Calculated properties

## molybdenum disulphide, neutral vacant molybdenum site (Vac_Mo) in a sheet, 36 atoms per supercell
DFT (r2SCAN) results
thickness excluding van der Waals radii: 3.149 Å
average outward relaxation of the first-neighbor shell around the defect: 0.086 Å
largest displacement magnitude among host-lattice atoms: 0.098 Å

## PbZrBa2O6 [P4/mmm, #123]
mBJ results
electron effective mass m*: 0.23 m0

## ScAsSe2Te [R3m, #160]
DFT-LDA results
remark: doubtful: the gap is so narrow that the bands may be inverted
harmonic mean of the directional hole effective masses: 0.127 m0

## IrNiSi2 [Pmc21], (010) surface, 11.9 Å film
DFT (r2SCAN) results
surface energy γ: 2.85 J/m2

## MgSnO2 [P21/m], (010) surface, 5.3 Å film
AM05 results
E_vac − E_VBM: 4.19 eV

## ordered Sn0.25Si0.75 [Pmn21, #31], (100) face, d_slab = 4.0 Å, hydrogen termination
HSE06@PBE results
E_vac − E_VBM: 5.40 eV

## IrCaSi3 [I4mm, #107]
optB88-vdW results
mean density of states in a window of roughly ±0.4 eV centred on E_F: 0.367 states/eV per atom

## ordered Hf0.5Zr0.5Se2 [C2/m, #12]
PBE+D3(BJ) results
remark: doubtful: the gap is so narrow that the bands may be crossed or inverted
calculated VBM–CBM gap: 0.12 eV

## InBiSe3 [P21/m, #11]
PET-OMat-S+D3(BJ) (machine-learned potential) results
remark: without LO-TO splitting
maximum zone-center phonon frequency (no LO-TO splitting): 191 1/cm

## TiSiC2 [P63mc], neutral C-on-Si antisite, 32-atom cell
GLLB-SC results
calculated largest E_g near the Fermi energy: 1.658 eV
calculated HOMO-LUMO gap: 1.658 eV

## ordered Ge0.5Si0.5O2 [I41md, #109], (110) face, 6.5 Å thick film
DFT-LDA results
E_vac − E_VBM: 8.80 eV

## Zn2Al5 [C2/m], neutral Zn-on-Al antisite (next to 10 Al and 2 Zn), 35-atom cell
DFT-LDA results
mean density of states in a window of roughly ±0.4 eV centred on E_F: 0.381 states/eV per atom

## GaIn2Sb2As [Cm, #8], (010) face, 4.5 Å thick film
DFT (PBE) results
E_vac − E_CBM: 3.76 eV

## MoTiN2 [P-6m2, #187]
DFT (PBEsol) results
cell parameter a: 2.838 Å
cell length c: 5.523 Å

## ordered Ga0.8Al0.2P [Imm2, #44], (100) face, 7.8 Å thick film
DFT (PBE) results
E_vac − E_VBM: 5.45 eV

## zirconium dioxide [C2/m, #12], (100) face, 12.6 Å thick film
DFT (PBEsol) results
surface energy γ: 0.90 J/m2
experiment: ZrO2 (monoclinic, P21/c): mean surface energy 3.4 J/m² (surface enthalpy, anhydrous surface, averaged over facets, calorimetry on nanoparticles)

## NiRb2Te2 [Immm, #71], (010) face, 16.3 Å thick film
DFT (PBE) results
remark: doubtful: the gap is so narrow that the bands may be crossed or inverted
calculated minimum direct band gap: 0.228 eV

## NbVO4 [I41md, #109], (110) face, 9.4 Å thick film
WC results
electron work function: 5.08 eV

## Hf2N2S [P-3m1, #164], titanium at the hafnium position (Ti_Hf), 1/12 substitution
DFT (r2SCAN) results
cell parameter a: 3.556 Å
cell length c: 6.387 Å
average distance from the dopant site to its 4 nearest neighbors: 1.998 Å
change in cell volume per atom: -0.956 %

## H2NiO2 [P-3m1, #164]
DFT-LDA results
remark: doubtful: the moment doesn't fit the electron count, so bands are partly filled on this k-mesh
maximum local spin moment: 1.530 μ_B
experiment: ordered moment 2 μB (beta, brucite type, powder, for Ni, neutron diffraction)

## cadmium telluride, (110) face, 11.7 Å thick film
DFT-LDA results
remark: doubtful: it includes the strain energy of another functional's geometry
surface energy γ: 0.34 J/m2

## romarchite (tin monoxide), nanosheet, 5-layer
PBE+D3(BJ) results
average nearest-neighbour interatomic distance: 2.244 Å
thickness excluding van der Waals radii: 21.47 Å
average layer-to-layer distance: 4.781 Å

## NiAs-type nickel(II) sulfide, gold at the nickel position (Au_Ni), with 16.7% gold
DFT (PBEsol) results
cell parameter a: 3.502 Å
cell length c: 5.170 Å
average distance from the dopant site to its 8 nearest neighbors: 2.567 Å
change in cell volume per atom: 7.685 %

## CuLiS [P42/mmc, #131]
DFT (r2SCAN) results
remark: without LO-TO splitting
maximum zone-center phonon frequency (no LO-TO splitting): 483 1/cm